DFT results

Crystal & Symmetry & System & Method & Remark & Result & experiment \\
\hline
ordered Cd0.2Zn0.8Se0.8Te0.2 & R3m & -0.8% biaxial strain in the (11-20) plane & GGA-PBEsol & - & strain energy per atom 0.964 meV per atom; avg. in-plane stress (+ = tension) -0.820 GPa & - \\
Ti6In2ON & Fm-3m & - & r²SCAN & - & DOS within ~0.4 eV of EF 0.808 states/eV per atom; spin polarisation in the vicinity of the Fermi level 30.54 %; maximum local spin moment 0.580 μB & - \\
Ti & Fddd & - & r²SCAN & - & DOS within ~0.2 eV of EF 1.922 states/eV per atom; ⟨vF⟩ 2.379 10⁵ m/s & - \\
Pt4Ge4Te3S & R3 & - & r²SCAN+SOC & - & calculated E_gap 0.17 eV & - \\
ordered Ga0.75Al0.25P0.25As0.75 & Pmm2 & +1.5% uniaxial strain along [010], other dimensions held & GGA-PBEsol & - & lowest optical-branch frequency at the BZ center (negative for an imaginary mode) 67.29 1/cm & - \\
RbCuS & P63/mmc & - & GGA-PBEsol & - & E_form -0.69 eV/atom & - \\
ordered CdGe0.5Si0.5N2 & I-4 & - & r²SCAN+D3(BJ) & - & atomic volume 12.3 A^3/atom & - \\
Ag3SbO4 & P-43n & - & WC & doubtful: it includes the strain energy of another functional's geometry & E_form -0.51 eV/atom & - \\
AgGa3As2Te2 & P-4m2 & - & HSE & - & lowest optical-branch frequency at the BZ center (negative for an imaginary mode) 31.25 1/cm & - \\
Ca2GeI6 & R-3m & - & PET-OMAD-S+D3(BJ) (machine-learned potential) & - & E_form -1.55 eV/atom & - \\
WNb3C3 & R3m & - & HSE & - & calculated E_gap 0.00 eV & - \\
L12 HfPt3 & Pm-3m & -1.5% biaxial strain in the (001) plane & SG4 & - & lowest optical-branch frequency at the BZ center (negative for an imaginary mode) 116.3 1/cm & - \\
Cd2GeSiBi4 & I-4 & at 3 GPa & r²SCAN & - & calculated E_gap 0.00 eV & - \\
hydrogen bromide phase III & - & at 1 GPa & r²SCAN+D3(BJ) & - & calculated E_gap 4.95 eV & - \\
Li4BaAs2 & R-3m & - & r²SCAN & - & hole effective mass (harmonic mean over directions) 0.436 m_e & - \\
carbon disulphide & Pa-3 & - & HSE06+D3 & without LO-TO splitting & ω_max(Γ) 1576 1/cm & CS2 (Cmce): highest zone-centre phonon = 1530 cm⁻¹ (ATR infrared) \\